Calculated properties

Crystal & Space group & System & Theory & Remark & Result & experimental value \\
\hline
AlB$_3$As$_4$ & P-43m, #215 & -4.5% equibiaxial strain in (001) & GFN1-xTB (tight binding) & - & mean atomic volume 14.3 A^3/atom & - \\
CuAgO$_4$ & Amm2, #38 & at 5 gigapascals & GGA-PBEsol & - & average DOS within approximately ±0.2 eV of the Fermi level 0.704 states/eV per atom & - \\
cubic perovskite PbCsF$_3$ & - & - & LDA & - & computed minimum direct band gap 2.539 eV & - \\
PbSnCs$_2$Cl$_3$Br$_3$ & Pm, #6 & - & LAK & - & electron band mass 0.25 m_0 & - \\
NbBiSr$_4$O$_8$ & C2/m, #12 & - & HSE06@PBE & - & computed E$_g$ 1.63 eV & - \\
AlGa$_4$In$_3$N$_8$ & Pm, #6 & - & GGA-PBE & - & density 6.037 g cm⁻³; mean nearest-neighbour distance 1.985 angstrom; a 5.799 angstrom; unit cell dimension b 3.323 angstrom; c-axis lattice parameter 11.05 angstrom; lattice angle β of the conventional cell 99.90 ° & - \\
Mg$_2$GeO$_4$ & P-3m1, #164 & - & GGA-PBE & - & elastic stiffness coefficient c$_{33}$ 309.9 GPa; elastic stiffness coefficient c$_{44}$ 60.51 GPa; VRH Poisson's ratio 0.267; isotropic aggregate V$_P$ 6.936 km/s; transverse wave speed c$_T$ in a polycrystalline solid 3.910 km/s; Debye temperature from elastic wave velocities 575.9 K & Mg2GeO4 (olivine structure, Pnma): longitudinal speed of sound 7.4 km/s (polycrystal, bulk density 3.97 g/cm3), transverse speed of sound 4.4 km/s (polycrystal, bulk density 4.028 g/cm3) \\
Sn2Pb2Se3Te & Pmmm & - & GGA-PBE & - & mean atomic volume 30.3 A^3/atom & - \\
NbTaP$_2$ & P3m1, #156 & - & MACE-MPA-0 (machine-learned potential) & - & compression modulus 156 GPa & - \\
fluorite MgF2 & Fm-3m & - & LDA & - & electron band mass 0.50 m_0 & - \\
GeSb2SeTe3 & - & sheet, -0.5% uniaxial strain along a shortest lattice vector & GGA-PBE & doubtful: the gap is so narrow that the bands may be inverted & electron band mass 0.10 m_0 & - \\
InScBN$_3$ & P3m1, #156 & - & PBE0 & - & computed E$_g$ 2.96 eV & - \\
BaMnSb2 & I4/mmm & - & GGA-PBEsol & - & a 4.375 angstrom; c-axis lattice parameter 24.01 angstrom; density 6.300 g cm⁻³; mean nearest-neighbour distance 2.994 angstrom & a = 4.53, c = 24.34 Å (diffraction) \\
FeY$_2$BaO$_5$ & Immm, #71 & - & LDA+U & - & maximum atom-resolved spin moment 3.656 μB & - \\
Cr$_2$WSi$_6$ & C222, #21 & +2% equibiaxial strain in (001) & GGA-PBEsol & - & mean atomic volume 12.6 A^3/atom & - \\
Ge$_2$SbBiO$_5$ & P3m1, #156 & - & LDA & - & computed E$_g$ 0.00 eV & - \\
Sn$_3$Ge$_4$Si$_3$ & Cm, #8 & - & r²SCAN & - & a 13.75 angstrom; unit cell dimension b 4.129 angstrom; c-axis lattice parameter 10.12 angstrom; density 4.841 g cm⁻³; mean nearest-neighbour distance 2.477 angstrom; lattice angle β of the conventional cell 119.3 ° & - \\
VWS4 & P-6m2 & - & GGA-PBE & doubtful: it includes the strain energy of another functional's geometry & formation enthalpy -0.89 eV/atom & - \\
hexagonal Y$_2$O$_3$ & P-3m1, #164 & - & GGA-PBE & - & ε$_s$ 21.8 & Y2O3 (Ia-3): static permittivity 15 (gate dielectric) \\
YCe$_2$O$_3$ & P-3m1, #164 & - & GGA-PBE & - & formation enthalpy -2.86 eV/atom & - \\
Cu$_2$Mg & I4/mmm, #139 & +3% axial strain along [100] at fixed cross-section & GGA-PBE & - & mean nearest-neighbour distance 2.620 angstrom; shortest center-to-vertex distance in the Cu coordination polyhedron 2.550 angstrom & - \\
Sn$_2$VSc & Pmn2$_1$, #31 & ferromagnetic (001) planes stacked antiferromagnetically & r²SCAN & - & average DOS within approximately ±0.2 eV of the Fermi level 0.634 states/eV per atom; maximum atom-resolved spin moment 2.252 μB & - \\
CdSnO$_2$ & P4mm, #99 & - & GGA-PBEsol & doubtful: it includes the strain energy of another functional's geometry & formation enthalpy -0.98 eV/atom & - \\
VWSeTe$_3$ & P3m1, #156 & keeping the WMoSeTe$_3$ lattice & rev-vdW-DF2 & doubtful & average DOS within approximately ±0.2 eV of the Fermi level 0.331 states/eV per atom; spin polarization near E$_F$ -38.43 % & - \\